With r2SCAN, we obtain for CrNbO4 (chromium niobate) (I4_1md) a net spin moment of 0.00 μ_B/atom. With r2SCAN, we obtain for Bi2ScO4Br (P4/mmm) a mass per unit volume of 7.65 g/cm^3, a formation energy with respect to competing phases of 30 meV per atom and an energy of cohesion of 4.73 eV atom⁻¹. With r2SCAN, we obtain for MnOs3 (Pmma) a net spin moment of 0.00 μ_B/atom. Calculations on BiRhTe2 (P2_1/m) with r2SCAN+rVV10 yield an atomic volume of 29.4 Å³/atom. Calculations on NaLiGa2Te4 (Amm2) with HSEsol yield an E_f of -0.64 eV atom⁻¹. With r2SCAN, we obtain for Na2ThF6 (P321) a clamped-ion permittivity ε_∞ computed with the r2SCAN functional of 2.25. As measured, BaSe (Fm-3m) has a band gap of 3.7 eV. With HSE06, we obtain for rock-salt barium selenide a theoretical band gap of 2.81 eV. Calculations on Fe3Ni4As4 (C2/m) with r2SCAN yield a theoretical band gap of 0.00 eV. With r2SCAN+rVV10 fit to orders, we obtain for CrVF6 (R-3) (transition: Curie) a θ_CW (fit to energies of magnetic configurations) of 56 K, a spin-wave bandwidth from exchange constants fitted to magnetic orderings of 27 meV and a spin wave stiffness coefficient from exchange constants fitted to spin configurations of 32 meV Å². Calculations on Li4Ag2Ga (C2) with r2SCAN+rVV10 yield an E_f of -0.14 eV atom⁻¹. Calculations on Ce6CoSi3 (Immm) with r2SCAN yield a largest atom-resolved magnetic moment of 0.92 μB, a saturation magnetisation μ_0M_s of 0.24 T and a magnitude of the spin polarization at the Fermi level of 62 %. Calculations on W6Co16Si7 (Fm-3m) with r2SCAN yield a FM stabilisation energy against the most favourable competing order of -14 meV per magnetic atom. With r2SCAN, we obtain for ordered Cd0.5Zn0.5Te (I-42d) a net spin moment of 0.00 μ_B/atom. Calculations on Ni2TlGe2 (I4/mmm) with r2SCAN+rVV10 yield a mass per unit volume of 8.38 g/cm^3, a formation energy with respect to competing phases of 292 meV per atom, an energy of cohesion of 3.99 eV atom⁻¹ and a density of states at the Fermi level of 0.48 per eV per atom. Calculations on Cs2MgHg2Te4 (I-42d) with PBE yield a mass per unit volume of 3.52 g/cm^3, a formation energy with respect to competing phases of 57 meV per atom and an energy of cohesion of 2.06 eV atom⁻¹. With r2SCAN, we obtain for Rb6V11O28 (P1) an atomic volume of 15.5 Å³/atom. With r2SCAN+rVV10, we obtain for FeTlAs (P4/nmm) a mass per unit volume of 8.47 g/cm^3, a formation energy with respect to competing phases of 26 meV per atom, an energy of cohesion of 3.51 eV atom⁻¹ and a density of states at the Fermi level of 0.08 per eV per atom. Calculations on Ba2AgBSe4 (Fddd) with r2SCAN+rVV10 yield an atomic volume of 27.0 Å³/atom. With r2SCAN, we obtain for TiNi6B3 (P6_3mc) a net spin moment of 0.00 μ_B/atom. Calculations on Cr5Mn2Fe (P4/mmm) with r2SCAN yield an E_f of 0.02 eV atom⁻¹. In experiments on LiH2PO4 (Pna21), the density is 2.03 g/cm³. Calculations on LiH2PO4 (lithium dihydrogen phosphate) (Fdd2) with r2SCAN yield a mass per unit volume of 2.37 g/cm^3, a formation energy with respect to competing phases of 67 meV per atom and an energy of cohesion of 4.51 eV atom⁻¹. With r2SCAN+U, we obtain for Li2MnSiO4 (lithium manganese silicate) (Pc) a noncollinear stabilization energy relative to the most stable collinear configuration of 0.0 meV per magnetic atom, a noncollinear stabilization energy with the crystal structure held fixed of 0.0 meV per magnetic atom, a stabilisation energy of non-coplanar magnetic order with respect to the lowest-energy planar or collinear order of 0.0 meV per magnetic atom, a stabilisation energy of the lowest-energy order found (collinear or non-collinear) with respect to the candidate's own magnetic order of 0.0 meV per magnetic atom, a net moment per magnetic atom from an unconstrained noncollinear calculation of 0.00 μB and a net magnetization μ₀M with unconstrained spin directions of 0.00 T. Calculations on Ca2GdF7 (Immm) with r2SCAN (remark: the magnetic order is undecided) yield a largest atom-resolved magnetic moment of 6.87 μB, a saturation magnetisation μ_0M_s of 0.64 T and a FM stabilisation energy against the most favourable competing order of 0.0 meV per magnetic atom. With r2SCAN+U, we obtain for K3YCr2O6 (C2/m) an atomic volume of 13.3 Å³/atom. Calculations on CdMn2O4 (I41/amd) with r2SCAN+U+rVV10 yield an E_f of -1.85 eV atom⁻¹. With r2SCAN, we obtain for CuPt-ordered GaAlAs2 (R3m) an atomic volume of 22.8 Å³/atom. With HSE06, we obtain for NaBeSb (P2_13) a theoretical E_g (direct) of 1.63 eV. Calculations on Li2ZrN2 (lithium zirconium nitride) (P-3m1) with r2SCAN+rVV10 yield a bulk modulus K of 146 GPa. Calculations on Hf5Sn2S12 (C2/m) with PBE yield a mass per unit volume of 4.33 g/cm^3, a formation energy with respect to competing phases of 25 meV per atom and an energy of cohesion of 5.27 eV atom⁻¹. Calculations on Mn2Ni2N (I4/mmm) with PBE yield a net spin moment of 0.00 μ_B/atom. With PBE, we obtain for Ti5Ge3 (P6_3/mcm) a net spin moment of 0.00 μ_B/atom. As measured, LiBO2 (P21/c) has an optical gap of 7.56 eV (vacuum-UV transmission cutoff). With r2SCAN+rVV10, we obtain for monoclinic lithium metaborate a theoretical band gap of 6.13 eV.